Simulation summary

We ran r2SCAN meta-GGA on Sc₂AlN₃ (space group Immm, No. 71) (4 GPa) and found that its theoretical smallest direct gap is 2.007 eV. We ran HSE06 hybrid DFT on CaPbSe₂ (space group R3̄m, No. 166) and found that its theoretical smallest direct gap is 2.023 eV. We ran HSE06+D3(BJ) on Zr3S3Se2Te (space group Cm) and found that its theoretical smallest direct gap is 0.749 eV. When barium indium tantalate (space group Fm3̄m, No. 225) is calculated with evGW0@r2SCAN, the theoretical smallest direct gap is 6.339 eV. When Cd2Hg2ZnSe5 (space group Cm) is calculated with LC-ωPBE, the theoretical smallest direct gap is 5.359 eV. We ran GGA-PBEsol on ε-FeSi (space group P213) (+3% biaxial strain in the (001) plane) (remark: doubtful: the gap is so narrow that the bands may be crossed or inverted) and found that its theoretical smallest direct gap is 0.107 eV. In experiments on unstrained FeSi (cubic FeSi (B20), P213), the smallest direct gap is 0.07 eV (single crystal, 7 K, spectroscopic ellipsometry). We ran WC on NaYSeTe (space group R3m, No. 160) (at the lattice parameters of NaBiSeTe) and found that its theoretical smallest direct gap is 2.266 eV. When TlSrFCl2 (space group P21/m) (on the lattice of TlCdFCl2) is calculated with DFT-LDA, the theoretical smallest direct gap is 4.075 eV. We ran HSE06 hybrid DFT on InGaBAlP₄ (space group Pm, No. 6) (-1.2% strain applied along the [001] axis) and found that its theoretical smallest direct gap is 1.257 eV, its energy relative to the unstrained cell is 1.398 meV/atom and its uniaxial stress, positive in tension is -1.927 GPa. We ran HSE06+D3(BJ) on Zr₂SnS₂Se₄ (space group P3m1, No. 156) (+1.2% strain applied along the [112̄0] axis) and found that its theoretical smallest direct gap is 1.572 eV, its energy relative to the unstrained cell is 1.228 meV/atom and its uniaxial stress, positive in tension is 1.437 GPa. We ran HLE17 on Na3LuBrCl5 (space group P1) and found that its theoretical smallest direct gap is 6.615 eV. When CaBiS₂Br (space group C2/m, No. 12) ((010) plane strained biaxially by +2%) is calculated with HSE06 hybrid DFT, the theoretical smallest direct gap is 2.951 eV. We ran DFT-LDA on cadmium metastannate (space group P2₁/m, No. 11) (-2.25% strain applied along the [010] axis) and found that its theoretical smallest direct gap is 0.792 eV. Measurements on unstrained CdSnO3 (Pnma) find a band gap of 3.0 eV (powder). We ran HSE06 hybrid DFT on Cs₂Rb₂BeAsP (space group R3m, No. 160) ((0001) plane strained biaxially by +2.25%) and found that its theoretical smallest direct gap is 1.520 eV. We ran DFT-LDA on Ba₂PbGeO₆ (space group P2₁, No. 4) and found that its theoretical smallest direct gap is 1.737 eV. We ran DD-RSH-CAM on CsRbGaInO₄ (space group P2/m, No. 10) and found that its theoretical smallest direct gap is 5.106 eV.